First-principles data

Formula; Symmetry; System; Functional; V/N [Å3/atom]; observed
HgSiF6 (mercuric fluorosilicate); R-3; -; r²SCAN; 12; -
Ga2AlP2As; Cm; -; GFN1-xTB (tight binding); 22; -
Cs2CaGeCl6; Fm-3m; -; HSE; 31; -
Na4Be4AsP3; I4mm; -; r2SCAN+D3(BJ)-ATM; 16; -
ZrSn2S6; C2/m; -; LDA; 22; -
NaDyS2; R-3m; -; r²SCAN; 23; -
alpha-gallium(III) nitride; -; uniaxial strain ∥ [1-100]: -2.4%; GFN1-xTB (tight binding); 13; unstrained GaN (P63mc): volume = 11.52 Å³/atom (diffraction)
AgIBr6; Fm-3m; -; SCAN; 40; -
RuRhZnSn; F-43m; -; HISS; 15; -
La2Y2O; P4/mmm; -; optB88-vdW; 26; -
ScLiGaAl; Pmmm; -; r²SCAN; 17; -
delafossite PdCoO2; -; -; WC; 10; -
BiSO; I4/mmm; -; PET-OMAD-S (machine-learned potential); 18; -
Mg2SnSiAs4; I-4; -; PET-OMAD-S (machine-learned potential); 25; -
Ag2SnGeTe4; Fmm2; -; r²SCAN; 33; -
BaGa5; P6/mmm; -; OFR2; 22; -
ScAuCu; Cmcm; -; r2SCAN+rVV10; 17; -
MnFe2Co3; P4/mmm; +1.2% biaxial strain parallel to (110); r2SCAN+rVV10; 12; -
WTiNb2C4; Pmm2; -; SevenNet-0 (machine-learned potential); 11; -
CaZrZnGa; F-43m; -; MACE-MPA-0 (machine-learned potential); 21; -
HfGaZn; Imma; -; r2SCAN+SOC; 16; -
MgHfBi; P4/nmm; -; vdW-DF2; 26; -
Ag2CuIn; P4/mmm; -; PET-OMAD-S (machine-learned potential); 16; -
Co2AgAl3; P4/mmm; -; r²SCAN; 13; -